First-principles data

hexagonal BaHgO₂ [P6₃/mmc, hexagonal] was studied in PBEsol, where its energy of formation equals -1.69 eV/atom.

trigonal Ti₆N [P-31m, trigonal] (+1% biaxial strain in the (0001) plane) was studied in LDA, where its density of states within about 0.2 eV of the Fermi level equals 0.947 states/eV per atom.

Within BEEF-vdW, monoclinic Ba₉Te₂Se [C2/m, monoclinic] is found to have an energy of formation of -0.85 eV/atom.

rhombohedral H₆O₂ICl [R3m, rhombohedral] (-1% biaxial strain in the (0001) plane) was studied in HSE06+D3 (remark: doubtful: two programs disagree under rVV10), where its lattice constant c equals 20.74 Å.

Within MACE-MPA-0 (machine-learned potential), tetragonal SrNiGe [P4/nmm, tetragonal] is found to have a shear modulus (Hill average) of 23.10 GPa, a Young's modulus (Hill average) of 58.21 GPa, an elastic constant C11 of 101.7 GPa, an elastic constant C12 of 8.93 GPa, an elastic constant C13 of 32.26 GPa and an elastic constant C33 of 39.20 GPa.

Within r²SCAN, AuCd-type MoPt (-0.5% uniaxial strain along [001]) (remark: without LO-TO splitting) is found to have a top optical phonon of 225 cm-1.

Within r²SCAN, orthorhombic Co₃Ga₂Ge [Cmmm, orthorhombic] is found to have a net moment of 0.32 μB/atom.

trigonal CuI [P-3m1, trigonal] was studied in r2SCAN+rVV10, where its volume equals 26.2 Å³/atom. Experiment gives CuI (F-43m) a volume of 29.08 Å³/atom (diffraction).

tetragonal LaRu₂SiAs [I4mm, tetragonal] (at 6 GPa) was studied in PET-MAD-S 1.6 (machine-learned potential), where its lowest optical phonon at the zone centre (negative if imaginary) equals 110.0 cm⁻¹.

tetragonal ScAgSe₂ [P-42₁m, tetragonal] was studied in PET-OMat-S (machine-learned potential), where its energy of formation equals -1.07 eV/atom.

Within rSCAN, rhombohedral CrCl₃ [R-3c, rhombohedral] (on the lattice of MoCl3) is found to have a net moment of 0.00 μB/atom. When unstrained CrCl3 (R-3) is measured, the saturation moment per atom is 0.72 μB (in a saturating field, magnetometry).

Within SG4, orthorhombic PdGe₂ [Pnnm, orthorhombic] is found to have a volume of 17.1 Å³/atom.

tetragonal MnFe₂Pt₃ [P4/mmm, tetragonal] was studied in PET-OMat-S (machine-learned potential) (remark: not the ground state), where its energy of formation equals -0.19 eV/atom.

Within HSE06, In6P3NSb2 [P3m1] is found to have a theoretical band gap of 0.00 eV.

Within HSE06, hexagonal ZrMgSi [P-6m2, hexagonal] is found to have an energy of formation of -0.26 eV/atom.

monoclinic Mg₂MnI₆ [C2/m, monoclinic] was studied in rVV10, where its theoretical band gap equals 1.26 eV.

Within HSE06, tetragonal MgCdSi₂As₄ [I-4, tetragonal] (+2.4% uniaxial strain along [110]) is found to have a theoretical smallest direct gap of 1.735 eV.

TiV2Sb [P42/mmc] was studied in SevenNet-0 (machine-learned potential), where its shear modulus (Hill average) equals 50.96 GPa, its Young's modulus (Hill average) equals 137.6 GPa, its elastic constant C11 equals 257.2 GPa, its elastic constant C12 equals 124.2 GPa, its elastic constant C13 equals 105.2 GPa and its elastic constant C33 equals 208.0 GPa.

BaAl2ZrO6 [P-3m1] (on the lattice of PbAl2ZrO6) was studied in B1WC, where its theoretical band gap equals 3.43 eV.

ZrTi2SSe5 [Cm] was studied in rVV10, where its volume equals 23.3 Å³/atom.

tetragonal ordered InAs₀.₆Sb₀.₄ [I-4m2, tetragonal] was studied in PBEsol, where its shear modulus (Hill average) equals 23.26 GPa, its Young's modulus (Hill average) equals 60.38 GPa, its elastic constant C11 equals 85.79 GPa, its elastic constant C12 equals 24.90 GPa, its elastic constant C13 equals 39.45 GPa and its elastic constant C33 equals 68.68 GPa.

trigonal Zr₂SnPtS₈ [P3m1, trigonal] was studied in HSE12, where its theoretical band gap equals 1.57 eV.

trigonal Zr₂Cu₄ZnAl [P-3m1, trigonal] (on the lattice of Zr2Ni4ZnAl) was studied in LDA, where its density of states within about 0.2 eV of the Fermi level equals 0.496 states/eV per atom.

Within AM05, tetragonal YRu₂GeSi [I4mm, tetragonal] is found to have an energy of formation of -0.80 eV/atom.